DFT results

orthorhombic BeHgZn3Te5 in Imm2, no. 44 / HSE06 / calculated smallest direct gap 1.900 eV
trigonal Ca2ZnO3 in P-3m1, no. 164 / sX-LDA / calculated smallest direct gap 5.115 eV
cubic V3Fe in Pm-3n, no. 223 / r²SCAN+rVV10 / density of states within about 0.2 eV of the Fermi level 0.752 states/eV per atom
orthorhombic GaAlSb2 in Pmm2, no. 25 / TASK / calculated band gap 1.4 eV
NiCu2Al4 in Cmmm / BEEF-vdW / volume 14 Å³ per atom
beta-MnO2 in P42/mnm, +0.75% biaxial strain in the (001) plane / PBEsol / density of states within about 0.2 eV of the Fermi level 0.248 states/eV per atom / largest spin moment on one atom 2.136 μB / energy relative to the unstrained cell 1.389 meV/atom / mean in-plane stress, positive in tension 3.263 GPa [lab value: unstrained MnO2 (P42/mnm): ordered moment 2.34 μB (for Mn)]
orthorhombic CdZn3S2Se2 in Cmm2, no. 35 / PBEsol / volume 22 Å³ per atom
tetragonal Sr2AlNbO6 in P4/mmm, no. 123, -2% axial strain in the [001] direction / PBEsol / calculated band gap 0.5 eV